compound, symmetry, method, atomic volume [Å^3/atom], experiment
SrCaFe(PO₄)₂, P1̄, r²SCAN+U, 12.7, -
barium rhodium telluride Ba₆Rh₂Te, P3̄1m, r2SCAN, 46.6, -
huntite-type lanthanum ferroborate, -, r²SCAN+U, 10.3, volume = 10.09 Å³/atom (diffraction)
lithium manganese chromium oxide LiMn₂Cr₃O₈, R3m, r²SCAN+U, 10.4, -
Mo₄GaGeC₂, P6̄m2, r2SCAN, 13.3, -
lithium plutonium bromide Li₂PuBr₆, P3̄1c, r²SCAN+rVV10, 28.0, -
Sm3Co6Sn5, Immm, r2SCAN, 19.1, -
C5H4N6O4, Pca21, r²SCAN+rVV10, 10.6, "volume = 11.19 Å³/atom (173 K, diffraction)"